DFT results

HfMo3 [P4/mmm] was studied in hybrid DFT (HSE06), where its elastic tensor component C13 equals 147.7 GPa, its elastic tensor component C33 equals 371.8 GPa, its elastic tensor component C44 equals 43.37 GPa, its ν (Hill average) equals 0.370, its longitudinal wave speed cL in a polycrystal equals 5.157 km/s and its transverse sound velocity vt of the polycrystalline aggregate equals 2.342 km/s.

Within DFT-PBEsol, Pt8Ag [I4/mmm] (at the lattice parameters of Pt8Cu) (remark: without LO-TO splitting) is found to have a maximum zone-center phonon frequency (no LO-TO splitting) of 210 cm-1.

BaAuZn2Si [I4mm] was studied in DFT (r2SCAN), where its atomic volume equals 21.4 Å3/atom.

Pb2GeSn [P3m1] was studied in hybrid DFT (HSE06) (remark: without LO-TO splitting), where its maximum zone-center phonon frequency (no LO-TO splitting) equals 188 cm-1.

Cu2TiAs2 [P-3m1] (on the lattice of Cu2HfAs2) was studied in DFT (r2SCAN) (remark: without LO-TO splitting), where its maximum zone-center phonon frequency (no LO-TO splitting) equals 202 cm-1.

A15 Ta3Au ((001) biaxial strain, ε∥ = +1%, ε⊥ = 0) was studied in r2SCAN+SOC, where its near-Fermi-level density of states (DOS, window half-width ≈ 0.2 eV) equals 1.285 states/eV per atom, its E_strained − E_unstrained equals 5.638 meV per atom and its average in-plane stress (tensile positive) equals 5.056 GPa.

ScCo3Al4 [Im-3m] was studied in DFT-PBEsol, where its bulk modulus equals 140 GPa.

Within DFT (r2SCAN), HgP2 [Pna21] (remark: doubtful) is found to have an electron effective mass of 0.24 mₑ.

Within hybrid DFT (HSE06), IrCuAl2 [P-6m2] is found to have an atomic volume of 14.0 Å3/atom.

MgZr2Rh [P4mm] (at 6 GPa) was studied in MACE-MPA-0 (machine-learned potential), where its lowest zone-centre optic mode frequency (negative when imaginary) equals 119.8 cm-1.

Sr2NbSnO6 [I4/m] was studied in DFT (r2SCAN), where its lowest zone-centre optic mode frequency (negative when imaginary) equals -99.40 cm-1.

Pt2Cu3Ni3 [Fmmm] was studied in BEEF-vdW, where its net magnetic moment μ equals 0.18 μB per atom.

MgCdPt2In2 [P-4m2] was studied in BEEF-vdW, where its near-Fermi-level density of states (DOS, window half-width ≈ 0.2 eV) equals 0.430 states/eV per atom.

ZB GaAs (+1% isotropic strain within the (110) plane) was studied in GFN1-xTB (tight binding), where its atomic volume equals 24.4 Å3/atom. Experimentally, unstrained GaAs (F-43m) has a volume of 22.59 Å³/atom (diffraction).

ScAl5N6 [P31m] was studied in PET-OMAD-S (machine-learned potential), where its elastic tensor component C44 equals 97.56 GPa, its ν (Hill average) equals 0.278, its longitudinal wave speed cL in a polycrystal equals 9.750 km/s, its transverse sound velocity vt of the polycrystalline aggregate equals 5.405 km/s and its θD^el equals 806.1 K.

Within PET-OMat-S (machine-learned potential), Mg2ScZn [F-43m] is found to have a longitudinal wave speed cL in a polycrystal of 5.351 km/s, a transverse sound velocity vt of the polycrystalline aggregate of 3.187 km/s and a θD^el of 387.6 K.